- Ca3Mg2Cu2As4 (space group P-3m1): hybrid DFT (HSE06) calculated lowest direct bandgap 1.46 eV, bandgap calculated with spin–orbit coupling (SOC) 0.88 eV
- CsScGeSe3 (space group P2_1/m): r2SCAN+rVV10 calculated lowest direct bandgap 1.25 eV
- HgZnSe2 (space group Pmn21): hybrid DFT (HSE06) calculated lowest direct bandgap 0.87 eV, bandgap calculated with spin–orbit coupling (SOC) 0.78 eV, calculated direct gap Eg,dir with spin-orbit coupling included 0.78 eV
- C15H24N2O4 (space group P1): r2SCAN+rVV10 calculated lowest direct bandgap 4.45 eV
- CuIn2GeO6 (space group P1): hybrid DFT (HSE06) calculated lowest direct bandgap 3.10 eV
- ordered In0.5Ga0.5F2 (space group C2/c): hybrid DFT (HSE06) calculated lowest direct bandgap 4.25 eV, bandgap calculated with spin–orbit coupling (SOC) 3.79 eV
- RbRuHCl6 (space group P-1): hybrid DFT (HSE06) calculated lowest direct bandgap 1.71 eV
- Ag2Sb2S5 (space group P-1): hybrid DFT (HSE06) calculated lowest direct bandgap 1.70 eV, bandgap calculated with spin–orbit coupling (SOC) 1.04 eV, calculated direct gap Eg,dir with spin-orbit coupling included 1.64 eV
- Ra3CaAm2O9 (space group P-3m1): DFT (r2SCAN) calculated lowest direct bandgap 1.49 eV, bandgap calculated with spin–orbit coupling (SOC) 1.22 eV
- Pb(IO3)2 (space group Pbcn): r2SCAN+rVV10 calculated lowest direct bandgap 3.15 eV, bandgap calculated with spin–orbit coupling (SOC) 2.87 eV
- BaCu2V2O8 (space group P-1): hybrid DFT (HSE06) calculated lowest direct bandgap 3.68 eV
- Fr3(B12H12)I (space group R-3m): hybrid DFT (HSE06) calculated lowest direct bandgap 5.28 eV, bandgap calculated with spin–orbit coupling (SOC) 5.00 eV, calculated direct gap Eg,dir with spin-orbit coupling included 5.00 eV
- Ba2ScO3F (space group I4mm): hybrid DFT (HSE06) calculated lowest direct bandgap 5.24 eV, bandgap calculated with spin–orbit coupling (SOC) 5.05 eV
- K2PaTe3 (space group C2/m): hybrid DFT (HSE06) calculated lowest direct bandgap 2.58 eV
- Cs2HgBr4 (space group Pnma): r2SCAN+rVV10 calculated lowest direct bandgap 2.79 eV, bandgap calculated with spin–orbit coupling (SOC) 2.72 eV
- BiHg4Se2Cl5 (space group P2_1/c): hybrid DFT (HSE06) calculated lowest direct bandgap 3.14 eV, bandgap calculated with spin–orbit coupling (SOC) 2.52 eV, calculated direct gap Eg,dir with spin-orbit coupling included 2.58 eV; vs observed: band gap = 2.53 eV (powder, diffuse reflectance)
- Tl2TbBiS4 (space group P2/m): hybrid DFT (HSE06) (remark: 4f levels left out) calculated lowest direct bandgap 1.74 eV
- In2SnSe3 (space group P2_1/m): hybrid DFT (HSE06) calculated lowest direct bandgap 0.90 eV, bandgap calculated with spin–orbit coupling (SOC) 0.79 eV, calculated direct gap Eg,dir with spin-orbit coupling included 0.88 eV
- KCuZrTe2S (space group Cmcm): hybrid DFT (HSE06) calculated lowest direct bandgap 0.30 eV, bandgap calculated with spin–orbit coupling (SOC) 0.20 eV, calculated direct gap Eg,dir with spin-orbit coupling included 0.20 eV
- K2NpS3 (space group C2/m): hybrid DFT (HSE06) calculated lowest direct bandgap 2.63 eV
- K3NiF6 (space group I4/m): hybrid DFT (HSE06) calculated lowest direct bandgap 3.35 eV
- AcHICl (space group R3m): hybrid DFT (HSE06) calculated lowest direct bandgap 4.94 eV, bandgap calculated with spin–orbit coupling (SOC) 4.56 eV, calculated direct gap Eg,dir with spin-orbit coupling included 4.63 eV
- SbSCl (space group Pnma): hybrid DFT (HSE06) calculated lowest direct bandgap 2.51 eV, bandgap calculated with spin–orbit coupling (SOC) 2.21 eV, calculated direct gap Eg,dir with spin-orbit coupling included 2.40 eV
- Sm3BiO7 (space group Cmcm): DFT (r2SCAN) (remark: 4f levels left out) calculated lowest direct bandgap 2.01 eV, bandgap calculated with spin–orbit coupling (SOC) 1.76 eV, calculated direct gap Eg,dir with spin-orbit coupling included 2.01 eV